First-principles data

Compound; Symmetry; System; Functional; Remark; Computed Eg^dir [eV]; expt.
InGa₂B₂Sb₅; No. 160; -; HSE06 hybrid DFT; doubtful; 0.281; -
Mn₂GeS₄; No. 121; -; evGW@r2SCAN; -; 3.749; -
ordered Ga₂CS₀.₅Se₀.₅; No. 82; lattice fixed to that of Al₄C₂SSe; PBE0; -; 2.849; -
ScAl₂N₃; No. 119; uniaxial strain ∥ [001]: +2%; DD-RSH-CAM; -; 4.259; -
InAlSb2; R3m; -; r2SCAN meta-GGA; -; 0.779; -
CsLiSe; No. 129; -; GW (G₀W₀@PBE); -; 3.870; -
ordered In₀.₅Ga₀.₅Se; No. 156; under an applied pressure of 1 GPa; PBEsol+D3(BJ); -; 0.428; -
ordered GeS₀.₅Se₁.₅; No. 8; -3.6% biaxial strain parallel to (001); QSGW; -; 2.975; -
SnGeO2; P4/nmm; -1% uniaxial strain along [100]; HISS; -; 2.971; -
SrCuP; No. 216; -; r2SCANh; -; 1.233; -
SrPbHg2O2S2; P3m1; -; rVV10; -; 0.988; -
NaLa₂AgTe₄; No. 10; -; HSE06 hybrid DFT; -; 1.957; -
Cd₆Se₂TeS₃; No. 1; -; PBEsol+D3(BJ); -; 0.776; -
MgBeSn₂P₄; No. 82; -; HSEsol; -; 1.860; -
TlNbOBr₄; No. 5; under an applied pressure of 3 GPa; RS-DDH; -; 2.058; -
ordered KI₀.₂₅Cl₀.₂₅Br₀.₅; No. 82; +0.75% biaxial strain parallel to (001); HSEsol; -; 4.979; -
BaPtF; No. 166; -; HSE06 hybrid DFT; -; 1.587; -
GaAl2Sb3; I-4m2; -; HSE06 hybrid DFT; -; 1.398; -
Cs₂PtF₂Br₂; No. 25; -; HSE06 hybrid DFT; -; 3.541; -
ferroelectric LiNbO3; R3c; -; GW (G₀W₀@HSE06); -; 5.734; smallest direct gap 4.0 eV (single crystal, 298 K, direct transition)
CsKPbF6; P3m1; -3% biaxial strain in the (0001) plane, other dimensions held; DD-RSH-CAM; -; 9.045; -
zinc blende MgTe; -; -3% biaxial strain parallel to (111); DD-r2SCANH; -; 3.915; unstrained MgTe (F-43m): band gap 3.6 eV
AgP2; P21/c; +1% biaxial strain in the (100) plane; DSH; -; 1.382; -
NaCa₄B₃N₆; No. 229; -; HSE06 hybrid DFT; -; 3.879; -